{"formula": "CrSe₂", "case": "2D form", "xc": "r2SCAN+rVV10", "enthalpy of formation [eV per atom]": -0.5}
{"formula": "Zn₂C₂Co₃Ni₃", "sg": "R3̄m, #166", "case": "superlattice with 1/1 periodicity", "xc": "DFT-PBE", "ρ [g/cm³]": 7.995, "nearest-neighbor distance averaged over all atoms [Å]": 2.027, "unit cell dimension a [Å]": 5.306, "cell length c [Å]": 12.97, "average bond length from Ni to its 2 closest atoms [Å]": 1.890, "average bond length from Co to its 2 closest atoms [Å]": 1.860}
{"formula": "Sc2O3", "sg": "P-3m1", "xc": "DFT-PBE", "effective mass of electrons [mₑ]": 0.95}
{"formula": "CrFeCN", "sg": "P3m1", "case": "4 + 4 superlattice", "xc": "DFT-PBE", "remark": "doubtful", "maximum spin magnetic moment on a single atom [μ_B]": 2.091}
{"formula": "InScN₂", "sg": "I4₁/amd, #141", "xc": "SevenNet-0+D3(BJ) (machine-learned potential)", "enthalpy of formation [eV per atom]": -1.0}
{"formula": "TiPdPtNiSi4", "sg": "Pm", "case": "2 + 2 superlattice", "xc": "DFT-PBE", "remark": "doubtful: the average over energy may be far from the value at the Fermi level itself, and can even change the other way", "electronic density of states near the Fermi level (within about 0.4 eV) [states/eV per atom]": 0.562}
{"formula": "Ta₂PSbS₂", "sg": "Cm, #8", "xc": "DFT-PBE", "average bond length from Ta to its 5 closest atoms [Å]": 2.524}
{"formula": "ZrSeTe", "case": "2D form, bilayer, parallel stacking, Se over Se", "xc": "PBE+D3(BJ)", "unit cell dimension a [Å]": 3.814, "nearest-neighbor distance averaged over all atoms [Å]": 2.753, "thickness t measured between outermost atomic centres [Å]": 9.785, "center-to-center interlayer distance [Å]": 6.363}
{"formula": "Bi₂SeTe₂", "case": "2D form, 180°-twisted bilayer, Te-on-Se stacking", "xc": "DFT (LDA)", "remark": "doubtful", "electron affinity (EA) [eV]": 5.4}
{"formula": "CaBrCl", "sg": "P2/m, #10", "case": "superlattice with 1/1 periodicity", "xc": "DFT-r2SCAN", "effective mass of electrons [mₑ]": 0.72}
{"formula": "In₆N₂P₂SbAs", "sg": "P3m1, #156", "case": "superlattice with 1/1 periodicity", "xc": "DFT-PBEsol", "V/N [A^3/atom]": 24}
{"formula": "ScSbSe₂Te", "case": "2D form", "xc": "DFT-HSE06", "remark": "doubtful", "electron affinity (EA) [eV]": 3.9}
{"formula": "B2 AgLi", "xc": "DFT-r2SCAN", "K0 [GPa]": 46}
{"formula": "anatase TiO2", "sg": "I41/amd", "measured": "volume 11.17 Å³/atom (diffraction)", "xc": "DFT-PBEsol", "V/N [A^3/atom]": 11}
{"formula": "InAlGa₂O₆", "sg": "Cm, #8", "case": "superlattice with 1/1 periodicity", "xc": "DFT-PBEsol", "ρ [g/cm³]": 5.594, "nearest-neighbor distance averaged over all atoms [Å]": 1.859, "unit cell dimension a [Å]": 12.52, "b-axis lattice constant [Å]": 3.115, "cell length c [Å]": 5.882, "conventional-cell β [degrees]": 102.6}
{"formula": "GaInAlP₃", "sg": "Pc, #7", "case": "superlattice with 2/2 periodicity", "xc": "DFT-PBEsol", "enthalpy of formation [eV per atom]": -0.4}
{"formula": "Al₂Cr₂MoNbC₂", "sg": "P3m1, #156", "case": "superlattice with 1/1 periodicity", "xc": "PET-OMat-S (machine-learned potential)", "V/N [A^3/atom]": 13}
{"formula": "WSeTe", "case": "2D form, 180°-twisted bilayer with Te in the hollow position", "xc": "PBE+D3(BJ)", "computed band-gap energy [eV]": 0.9}
{"formula": "SiGeC₆", "sg": "P4̄m2, #115", "case": "superlattice with 2/2 periodicity", "xc": "HSE06@PBE", "computed band-gap energy [eV]": 2.2}
{"formula": "Au₂NaKRb₄O₂", "sg": "P4/mmm, #123", "case": "superlattice with 1/1 periodicity", "xc": "revPBE", "remark": "doubtful", "orientationally averaged effective hole mass (harmonic average) [mₑ]": 1.523}
{"formula": "VZrHfN₃", "sg": "P3m1, #156", "xc": "DFT-PBEsol", "remark": "doubtful: it includes the strain energy of another functional's geometry", "enthalpy of formation [eV per atom]": -1.7}
{"formula": "Zr₂CSe MAX phase", "xc": "DFT-r2SCAN", "enthalpy of formation [eV per atom]": -1.4}
{"formula": "Sn₄SSe₃", "sg": "Pm, #6", "measured": "Sn4SSe3 (alloy, Pnma): band gap 0.99 eV (77 K)", "xc": "GLLB-SC", "computed band-gap energy [eV]": 1.2}
{"formula": "InSe", "case": "2D form, parallel-stacked bilayer with Se in the hollow position", "xc": "PBE+D3(BJ)", "unit cell dimension a [Å]": 4.032, "nearest-neighbor distance averaged over all atoms [Å]": 2.662, "thickness t measured between outermost atomic centres [Å]": 13.71, "center-to-center interlayer distance [Å]": 8.328}